Computed values

An Al atom occupying a Cd lattice site (AlCd) in HgCdSeTe (R3m) (substituted fraction x = 1/7) was studied in DFT-PBEsol, where its lattice parameter a equals 4.466 Å, its c-axis lattice parameter equals 21.78 Å, its average bond length at the dopant site (4 nearest neighbors) equals 2.583 Å and its volume change per atom equals -0.503 %.
A Ti atom occupying a Hf lattice site (TiHf) in NbTaHfC3 (P-3m1) (substituted fraction x = 1/6) was studied in WC (remark: doubtful: it includes the strain energy of another functional's geometry), where its substitution energy E_sub equals 0.31 eV.
Within RPBE, CoNiB2 (Pmn21) (remark: doubtful: it includes the strain energy of another functional's geometry) is found to have a formation energy from the elements of -0.26 eV atom⁻¹.
Within PET-MAD-S 1.6+D3(BJ) (machine-learned potential), a nanosheet of W2SSe3 (P2/m) (thickness of 2 layers) is found to have an energy of cleavage of 0.45 J/m².
Within DFT-PBEsol, BiCs3SbBr9 (P3m1) is found to have a mean atomic volume of 37.4 Å³ per atom.
A C atom occupying a N lattice site (CN) (site 2 of 2) in β-Si3N4 (P63/m) (substituted fraction x = 1/16) was studied in MACE-MPA-0 (machine-learned potential), where its substitution energy E_sub equals 2.80 eV.
AlIn2N2P (Cm) was studied in DFT-r2SCAN, where its average bond length from P to its 4 closest atoms equals 2.373 Å.
The (111) surface of L12 PtNi3 (Pm-3m) (6.2 Å film) was studied in DFT (LDA), where its density of states within about 0.2 eV of the Fermi energy equals 1.903 states/eV per atom, its spin polarization P close to the Fermi level equals -71.02 % and its maximum local spin moment equals 0.752 μB.
Sr3RbAsSe2 (P4/mmm) was studied in PBE+D3(BJ), where its density of states within about 0.4 eV of the Fermi energy equals 0.286 states/eV per atom.
Within vdW-DF-C09, the (111) surface of Rh (Fm-3m) (4.4 Å film) (remark: doubtful) is found to have a density of states within about 0.2 eV of the Fermi energy of 1.866 states/eV per atom.
Within PBE+D3(BJ), a sheet of PtSSe (P21/m) (2 layers) is found to have a CBM depth below vacuum of 4.63 eV.
Within r2SCAN+D3(BJ), a nanosheet of BiSbSeTe2 (R3m) (thickness of 2 layers) (remark: doubtful) is found to have a CBM depth below vacuum of 4.34 eV.
Within PET-MAD-S 1.6+D3(BJ) (machine-learned potential), tetradymite-type Bi2Se2Te is found to have a mean atomic volume of 30.7 Å³ per atom. Measurements on Bi2Se2Te (R-3m) find a volume of 29.43 Å³/atom (diffraction).
Within PET-OMat-S (machine-learned potential), VCu3SeS3 (R3m) is found to have a formation energy from the elements of -0.59 eV atom⁻¹.
A sheet of HfZrP2ICl was studied in DFT-PBEsol, where its formation energy from the elements equals -0.98 eV atom⁻¹.
Within DFT-PBEsol, the (11-20) surface of GaAlAs2 (P3m1) (4.0 Å film) is found to have a mean NN distance of 2.407 Å, a slab thickness between the outermost nuclei of 2.487 Å and a shortest interatomic distance of 2.404 Å.